1. NbCoO4 (Cmmm), pressurized to 10 GPa: DFT-PBEsol computed bandgap energy 0.00 eV
2. ZrSi2O6 (C222): DFT-HSE06 computed bandgap energy 6.74 eV
3. cubic zinc telluride: DFT-r2SCAN computed bandgap energy 1.85 eV [experimental value: band gap = 2.26 eV (298 K)]
4. Ta2O5 (Cmmm), +2% uniaxial strain along [010]: GW (G0W0 from PBE) computed bandgap energy 3.44 eV [experimental value: Ta2O5 (phase not stated): band gap = 4.0 eV (n-type)]
5. AlGaO3 (R32): HSE06@PBE computed bandgap energy 5.48 eV [experimental value: AlGaO3 (alloy, R-3c): band gap = 6.45 eV (film, XPS energy-loss onset)]
6. ZnCd2MgTe4 (Pm), pressurized to 6 GPa: PBE0@PBE computed bandgap energy 2.84 eV
7. NbPb2ScO6 (Pmm2), under uniaxial strain of -1.6% in the [010] direction: DFT-PBE computed bandgap energy 2.29 eV [experimental value: unstrained NbPb2ScO6 (alloy, Pm-3m): band gap = 3.2 eV (optical absorption edge)]
8. In2Ga2SeTe3 (Fmm2), at 1.5 GPa: DFT-PBE computed bandgap energy 0.00 eV
9. TiO (P63/mmc): DFT (LDA) computed bandgap energy 0.00 eV
10. Ti2VHfO8 (Cmmm): DFT-PBE computed bandgap energy 0.00 eV
11. Al12W2NbTa (Pmmm): DFT-PBEsol computed bandgap energy 0.00 eV
12. YInN2 (R-3m), at 1.5 GPa: GW (G0W0 from PBE) computed bandgap energy 2.41 eV
13. ordered W0.75Mo0.25Si2 (P2/m): PW91 computed bandgap energy 0.00 eV
14. TiZrBa2O6 (P4mm), (110) plane strained biaxially by -2%: HSEsol computed bandgap energy 3.93 eV [experimental value: unstrained TiZrBa2O6 (alloy, Pm-3m): band gap = 3.3 eV (diffuse reflectance)]
15. TiZrHf2S8 (I-42m): DFT (LDA) computed bandgap energy 0.54 eV
16. Ru2GeSi (P4/mmm): DFT (LDA) computed bandgap energy 0.00 eV [experimental value: RuSi0.5Ge0.5 (alloy, P213): band gap = 0.2 eV (electrical transport)]
17. MoWS2Se2 (Pm), (001) plane strained biaxially by +1%: DFT-HSE06 (remark: doubtful: the step to a band edge, which was taken from another method's bands, may not hold here) computed bandgap energy 1.14 eV [experimental value: MoWS2Se2 (alloy, P63/mmc): optical gap = 1.74 eV (nanostructure, UV-Vis absorbance)]
18. MoP2 (C2/m): DFT (LDA) computed bandgap energy 0.00 eV [experimental value: MoP2 (orthorhombic Cmc21): band gap = 0 eV (metallic, no gap)]
19. Mo2WHfN4 (C2/m), (001) plane strained biaxially by +3%: AM05 computed bandgap energy 0.00 eV
20. ScYAl2O6 (P-3m1): GLLB-SC computed bandgap energy 7.09 eV
21. NbAgS3 (R3c), +3.6% strain along the [1-100] axis, no transverse cell relaxation: HSE06@PBE computed bandgap energy 1.17 eV
22. zinc blende gallium monophosphide: GW (G0W0 from PBE) computed bandgap energy 2.15 eV [experimental value: band gap = 2.25 eV (zincblende, indirect)]
23. zinc-blende GaSb (F-43m), -3% uniaxial strain along [111]: DFT (LDA) computed bandgap energy 0.00 eV [experimental value: unstrained GaSb (zincblende, F-43m): band gap = 0.75 eV (300 K)]
24. ordered Al0.75Ga0.25P (Cm), under uniaxial strain of +3.6% in the [010] direction: GW (G0W0 from PBE) computed bandgap energy 2.02 eV
25. In3GaSb4 (P-43m): WC computed bandgap energy 0.00 eV
26. Ga2Al2As3Bi (Pm), +3% biaxial strain in the (001) plane: DFT-r2SCAN computed bandgap energy 0.00 eV
27. Ni5Fe2 (R-3m), (11-20) plane strained biaxially by -0.75%: DFT-r2SCAN computed bandgap energy 0.00 eV
28. ordered Mg0.5Zn0.5O (R-3m), (0001) plane strained biaxially by +2.4%: GW (G0W0 from PBE) computed bandgap energy 4.26 eV [experimental value: Mg0.5Zn0.5O (alloy, P63mc): band gap = 4.5 eV (film)]
29. PtHfSi (F-43m), +3% strain along the [001] axis, no transverse cell relaxation: LAK computed bandgap energy 1.46 eV
30. zincite (zinc monoxide): DFT-HSE06 computed bandgap energy 2.50 eV [experimental value: band gap = 3.2 eV (bulk)]
31. Ba4PbSn5O15 (P4/mmm), +6.75% shear strain between [100] and [001]: PBE0@PBE computed bandgap energy 3.18 eV
32. ordered GaSe0.5S0.5, sheet, biaxial in-plane strain ε = +1%: DFT-r2SCAN computed bandgap energy 2.26 eV